With r2SCAN meta-GGA, we obtain for NbNi8 (I4/mmm, no. 139) a density of 9.294 g/cm³, a mean distance to the nearest neighbour of 2.466 Å, a lattice constant a of 7.530 Å, a lattice constant c of 3.545 Å and a mean distance from the Nb site to its 12 nearest neighbours of 2.534 Å.
With DFT (PBEsol), we obtain for AlAsS4 (I-4, no. 82) a formation energy of -0.42 eV/atom.
Calculations on Ag2ZnSiS4 (I-4) with DFT (PBEsol) yield a bulk modulus of 74 GPa.
With r2SCAN meta-GGA, we obtain for rhombohedral BaTiO3 (R3m, no. 160) a lowest optical phonon at the zone centre (negative if imaginary) of 171.1 cm⁻¹, a mean lattice thermal conductivity at 300 K of 7.418 W/(m K), a lattice thermal conductivity across the c axis at 300 K of 7.589 W/(m K), a lattice thermal conductivity along the c axis at 300 K of 7.074 W/(m K) and a mean lattice thermal conductivity at 300 K with a single isotope of each element of 7.449 W/(m K). Measurements on BaTiO3 (P4mm) find a thermal conductivity of 3 W/(m K) (ceramic), a thermal conductivity of 5.5 W/(m K) (in the basal plane, 300 K, steady state) and a thermal conductivity of 2.6 W/(m K) (single crystal, along c, 295 K, frequency-domain thermoreflectance).
With DFT-LDA, we obtain for TaWMo2S8 (P3m1, no. 156) (+1% equibiaxial strain in (0001)) a theoretical band gap of 0.00 eV.
With HSE06 hybrid DFT, we obtain for ZrPt2Ag (I4/mmm, no. 139) a formation energy of -0.87 eV/atom.
Calculations on IrInS (Pmn21) with MACE-MPA-0 (machine-learned potential) (remark: doubtful: it relaxed to a cell whose proportions differ from the given one's by over 8%) yield a shear modulus (Hill average) of 31.81 GPa, a Young's modulus (Hill average) of 86.69 GPa, a Poisson's ratio (Hill average) of 0.363, a longitudinal speed of sound in a polycrystal of 3.874 km/s, a transverse speed of sound in a polycrystal of 1.798 km/s and an elastic Debye temperature of 225.6 K.
Calculations on TiSnO4 (I-4m2, no. 119) (+4.5% equibiaxial strain in (001)) with DFT (PBEsol) (remark: without LO-TO splitting) yield a highest zone-center phonon of 650 cm-1.
With DFT (PBEsol), we obtain for InAl2NP2 (Imm2, no. 44) (at 4 GPa) a lowest optical phonon at the zone centre (negative if imaginary) of 123.3 cm⁻¹, a mean lattice thermal conductivity at 300 K of 28.17 W/(m K) and a mean lattice thermal conductivity at 300 K with a single isotope of each element of 28.24 W/(m K).
Calculations on AgBi3O6 (P2/m, no. 10) with DFT (PBEsol) (remark: doubtful) yield a static dielectric constant of 40.4.
With HSE06 hybrid DFT, we obtain for Ag2CdSiTe4 (I-42m) (on the lattice of Ag2CdGeTe4) a theoretical band gap of 1.05 eV.
Calculations on NaLiSrSiO4 (I-4) (-3% biaxial strain in the (001) plane) with DFT (PBEsol) yield a static dielectric constant of 9.5.
Calculations on Ge3PbC4 (Pm, no. 6) with DFT (PBEsol) yield a lowest optical phonon at the zone centre (negative if imaginary) of 13.71 cm⁻¹.
With HSE06 hybrid DFT, we obtain for Zn4Se3Te (Pmm2, no. 25) (+5.4% shear deformation between [100] and [001]) a theoretical band gap of 2.14 eV.
Calculations on MnCuF6 (R-3) (on the lattice of MnAgF6) with r2SCAN meta-GGA yield a mean distance to the nearest neighbour of 1.850 Å and a mean distance from the Cu site to its 6 nearest neighbours of 2.010 Å.
With DFT (PBEsol), we obtain for Zn2HgAsI3 (Pm, no. 6) (+0.8% equibiaxial strain in (010)) a theoretical smallest direct gap of 0.660 eV.